With hybrid DFT (HSE06), we obtain for GaAl2NP2 (space group P3m1, #156) ((0001) plane strained biaxially by -1%) (remark: doubtful: the cell may not be fully relaxed) a calculated minimum direct band gap of 0.805 eV.
Calculations on Hf6Ga2C (space group P4/mmm, #123) with DFT-PBEsol yield an average volume per atom of 18.2 A^3/atom.
Calculations on rhombohedral barium bismuthate (ε_[0001] = +0.8%, uniaxial) with PET-OMat-S (machine-learned potential) yield an average volume per atom of 17.3 A^3/atom. Experimentally, unstrained BaBiO3 (R-3) has a volume of 16.52 Å³/atom (diffraction).
Calculations on Sr2Si2AsP3 (space group C2) with HISS (remark: doubtful) yield an effective mass of electrons of 0.41 mₑ.
Calculations on CaZn2SnSi (space group I-4m2, #119) with DFT-PBEsol yield a product of resistivity and electron mean free path along the c direction of 114.2 10⁻¹⁶ Ω m².
With PET-OMat-S (machine-learned potential), we obtain for Pd2B (space group Pnnm, #58) (ε_[001] = -1%, uniaxial) a lowest optical-branch frequency at the BZ center (negative for an imaginary mode) of 72.86 cm-1.
Calculations on HfZr2Rh (space group P4/mmm, #123) with SevenNet-0 (machine-learned potential) (remark: without LO-TO splitting) yield a top zone-centre optical mode of 158 cm-1.
Calculations on Ca3Al3Si2TaO14 (space group P321) with SevenNet-0 (machine-learned potential) yield an average volume per atom of 12.3 A^3/atom.
Calculations on Al2B4N3P3 (space group C222, #21) with hybrid DFT (HSE06) yield a calculated bandgap energy of 1.09 eV.
With optB88-vdW, we obtain for HfZr3CN3 (space group P3m1, #156) a formation enthalpy of -1.71 eV atom⁻¹.
Calculations on FeHCl6 (space group C2/m, #12) (2 GPa) with PBEsol+DMFT yield a largest screened d-shell local moment in the paramagnetic phase of 3.142 μ_B and a maximum equal-time d-shell moment of 3.384 μ_B.
With DFT (r2SCAN), we obtain for SnPbAuI7 (space group P1, #1) a lowest optical-branch frequency at the BZ center (negative for an imaginary mode) of 18.80 cm-1.
Calculations on Ti3Os (space group Immm, #71) with r2SCAN+rVV10 yield a formation enthalpy of -0.45 eV atom⁻¹.
Calculations on Cd5Al3 (space group P4/mmm, #123) with MS-B86bl yield a formation enthalpy of 0.11 eV atom⁻¹.
Calculations on Al5N2P3 (space group R3m, #160) with PET-MAD-S 1.6+D3(BJ) (machine-learned potential) (remark: without LO-TO splitting) yield a top zone-centre optical mode of 754 cm-1.
With hybrid DFT (HSE06), we obtain for Na2TiCrS4 (space group P2/m) (remark: doubtful) a calculated bandgap energy of 1.35 eV.
With DFT-PBEsol, we obtain for niobium diarsenide (space group C2/m, #12) ((001) plane strained biaxially by +0.5%) an E_strained − E_unstrained of 0.829 meV atom⁻¹ and an avg. in-plane stress (+ = tension) of 1.492 GPa.
Calculations on CdMg5S4Te2 (space group P3m1) with r2SCANh yield a calculated minimum direct band gap of 2.133 eV.
With MACE-MPA-0 (machine-learned potential), we obtain for Sr2TiAlO6 (space group Fm-3m, #225) an isotropic shear modulus μ (Hill approximation) of 76.08 GPa, an E_Hill of 195.6 GPa, a C11 of 259.5 GPa, a C12 of 98.59 GPa, a C44 of 73.29 GPa and a Hill-averaged Poisson ratio of 0.286.
With MS-PBEl, we obtain for Mg2Y3Sc (space group P4/mmm, #123) a density of states within about 0.2 eV of the Fermi energy of 1.404 states/eV per atom.
With PET-OMAD-S (machine-learned potential), we obtain for Hf2InN (space group R3m, #160) an isotropic shear modulus μ (Hill approximation) of 71.71 GPa, an E_Hill of 183.7 GPa, a C11 of 234.6 GPa, a C12 of 77.65 GPa, a C13 of 101.0 GPa and a C33 of 229.0 GPa.
With DFT-PBEsol, we obtain for MgCdIn4O8 (space group F-43m, #216) a lowest optical-branch frequency at the BZ center (negative for an imaginary mode) of 81.29 cm-1, a mean electronic dielectric constant ε∞ of 4.513, a lattice thermal conductivity at 300 K, averaged over x, y and z of 13.27 W/m·K, a directionally averaged lattice thermal conductivity at 300 K without isotope scattering of 13.36 W/m·K, a n∞ (orientational average) of 2.124 and a ne − no of 0.000.
With PET-OMat-S+D3(BJ) (machine-learned potential), we obtain for cubic diamond (carbon) ((110) plane strained biaxially by -1.5%) an average volume per atom of 5.5 A^3/atom. As measured, unstrained C (Fd-3m) has a volume of 5.67 Å³/atom (303 K, diffraction).
With DFT-PBEsol, we obtain for BaCaIn2Al2Te8 (space group P422, #89) (remark: doubtful) a mean electronic dielectric constant ε∞ of 9.564 and a n∞ (orientational average) of 3.093.
Calculations on AgLaPt (space group P4/nmm, #129) with hybrid DFT (HSE06) yield a calculated bandgap energy of 0.00 eV.
Calculations on Ti3Mn2Fe (space group P4/mmm, #123) with PBEsol+SOC yield a density of states within about 0.2 eV of the Fermi energy of 0.840 states/eV per atom, a maximum site-projected spin moment of 0.717 μ_B and a largest absolute orbital contribution to an atom's magnetic moment of 0.011 μ_B.
Calculations on ZrMo2SiC4 (space group P3m1, #156) ((10-10) plane strained biaxially by -1%) with DFT (r2SCAN) yield a lowest optical-branch frequency at the BZ center (negative for an imaginary mode) of 85.78 cm-1.
Calculations on RbNaIn2Si2 (space group P4mm, #99) with PET-MAD-S 1.6 (machine-learned potential) yield a lowest optical-branch frequency at the BZ center (negative for an imaginary mode) of 70.91 cm-1.
With hybrid DFT (HSE06), we obtain for ordered Hg0.5Zn0.5Se (space group I-42d, #122) a calculated bandgap energy of 0.96 eV.
With hybrid DFT (HSE06), we obtain for BaSr2S3 (space group P-3m1, #164) a calculated bandgap energy of 3.27 eV.
Calculations on ordered InSe0.5S0.5 (space group Cm, #8) with PBEsol on HSE06 bands + SOC yield an isotropic average of the electron mobility at T = 300 K of 159.9 cm²/Vs and a directionally averaged hole mobility at 300 K of 105.4 cm²/Vs.
Calculations on HfPtS4 (space group P-3m1) (-1% biaxial strain in the (0001) plane) with HSE06+D3 yield a calculated bandgap energy of 1.46 eV.